{"formula": "Ba3CaFe2O9", "sg": "P-3m1", "case": "neutral Ca-on-Ba antisite (site 1 of 2), 30-atom cell", "xc": "DFT-r2SCAN", "calculated largest spacing between adjacent energy levels near the Fermi level [eV]": 1.001, "calculated E_LUMO − E_HOMO [eV]": 1.001}
{"formula": "Mg4CdZn3O8", "sg": "P1", "case": "neutral O vacancy (site 4 of 8), 32-atom cell", "xc": "DFT-HSE06", "calculated largest spacing between adjacent energy levels near the Fermi level [eV]": 2.644, "calculated E_LUMO − E_HOMO [eV]": 2.644}
{"formula": "LT-TiPtGe", "xc": "WC", "calculated largest spacing between adjacent energy levels near the Fermi level [eV]": 0.877, "calculated E_LUMO − E_HOMO [eV]": 0.877}
{"formula": "I5 In4 Tl1", "sg": "Immm", "case": "neutral vacant indium site (VIn) (site 1 of 2), 30-atom cell", "xc": "DFT-PBEsol", "calculated largest spacing between adjacent energy levels near the Fermi level [eV]": 1.085, "calculated E_LUMO − E_HOMO [eV]": 0.000}
{"formula": "CaRhF6", "sg": "R-3", "case": "Sb substituting for Ca, 1 in 4", "xc": "DFT-HSE06", "remark": "doubtful", "calculated largest spacing between adjacent energy levels near the Fermi level [eV]": 1.744, "calculated E_LUMO − E_HOMO [eV]": 0.000, "total magnetization of the cell [μ_B]": 1, "maximum atom-resolved spin moment [μ_B]": 0.800}
{"formula": "Cd3Zn3S4Se2", "sg": "P-4m2", "case": "neutral Se vacancy, 24-atom cell", "xc": "HSEsol", "calculated largest spacing between adjacent energy levels near the Fermi level [eV]": 1.835, "calculated E_LUMO − E_HOMO [eV]": 1.835}
{"formula": "Cd4Se3Te", "sg": "P3m1", "case": "neutral Cd-on-Te antisite (site 1 of 2), 48-atom cell", "xc": "DFT-HSE06", "remark": "doubtful: the moment doesn't fit the electron count, so bands are partly filled on this k-mesh", "calculated largest spacing between adjacent energy levels near the Fermi level [eV]": 0.620, "calculated E_LUMO − E_HOMO [eV]": 0.000, "total magnetization of the cell [μ_B]": 1.5, "maximum atom-resolved spin moment [μ_B]": 0.143}
{"formula": "Al1 Cu1 S1 Se1", "sg": "I212121", "xc": "DFT-HSE06", "calculated largest spacing between adjacent energy levels near the Fermi level [eV]": 2.635, "calculated E_LUMO − E_HOMO [eV]": 2.635}
{"formula": "Br5 Cd1 Cs3", "sg": "I4/mcm", "case": "gallium incorporated on the cadmium sublattice (GaCd), 1 in 4", "xc": "HSE06+SOC", "calculated largest spacing between adjacent energy levels near the Fermi level [eV]": 2.143, "calculated E_LUMO − E_HOMO [eV]": 1.124, "total magnetization of the cell [μ_B]": 0.997, "maximum atom-resolved spin moment [μ_B]": 0.341, "magnitude of the largest atomic orbital magnetic moment [μ_B]": 0.004}
{"formula": "R-niobium(V) oxide", "xc": "DFT-HSE06", "calculated largest spacing between adjacent energy levels near the Fermi level [eV]": 3.856, "calculated E_LUMO − E_HOMO [eV]": 3.856, "lab value": "Nb2O5 (amorphous): band gap 3.4 eV"}
{"formula": "copper metasilicate", "sg": "Pmma", "case": "cadmium incorporated on the copper sublattice (CdCu), 1 in 8", "xc": "DFT-r2SCAN", "remark": "not the ground state", "calculated largest spacing between adjacent energy levels near the Fermi level [eV]": 1.414, "calculated E_LUMO − E_HOMO [eV]": 1.414, "lab value": "undoped CuSiO3 (dehydrated dioptase, R-3): band gap 3.52 eV (powder, 300 K, UV-VIS reflectance)"}
{"formula": "Ca3MnNiO6", "sg": "R-3c", "case": "neutral Ni vacancy, 44-atom cell", "xc": "HSEsol", "remark": "not the ground state", "calculated largest spacing between adjacent energy levels near the Fermi level [eV]": 3.096, "calculated E_LUMO − E_HOMO [eV]": 0.142, "total magnetization of the cell [μ_B]": 16, "maximum atom-resolved spin moment [μ_B]": 2.696}
{"formula": "Al2 As4 B1 Ga1", "sg": "Pmm2", "case": "neutral arsenic-on-aluminum antisite defect (AsAl), 64-atom cell", "xc": "DFT-HSE06", "calculated largest spacing between adjacent energy levels near the Fermi level [eV]": 0.736, "total magnetization of the cell [μ_B]": 0.000, "maximum atom-resolved spin moment [μ_B]": 0.000}
{"formula": "Mn1 N3 Sr3", "sg": "Cmcm", "case": "cadmium incorporated on the manganese sublattice (CdMn), 1 in 4", "xc": "DFT-HSE06", "remark": "doubtful: the result may owe much to the strain of another method's geometry", "calculated largest spacing between adjacent energy levels near the Fermi level [eV]": 0.565, "calculated E_LUMO − E_HOMO [eV]": 0.565}
{"formula": "In1 N7 Sc5 Y1", "sg": "Cm", "case": "sulfur incorporated on the nitrogen sublattice (SN) (site 3 of 7), 1 in 28", "xc": "TASK", "calculated largest spacing between adjacent energy levels near the Fermi level [eV]": 1.413, "calculated E_LUMO − E_HOMO [eV]": 0.000}
{"formula": "O8 Pt1 S2", "sg": "C2/m", "case": "aluminum incorporated on the platinum sublattice (AlPt), 1 in 4", "xc": "HSE06+D3(BJ)", "calculated largest spacing between adjacent energy levels near the Fermi level [eV]": 2.944, "calculated E_LUMO − E_HOMO [eV]": 0.450, "total magnetization of the cell [μ_B]": 1, "maximum atom-resolved spin moment [μ_B]": 0.326}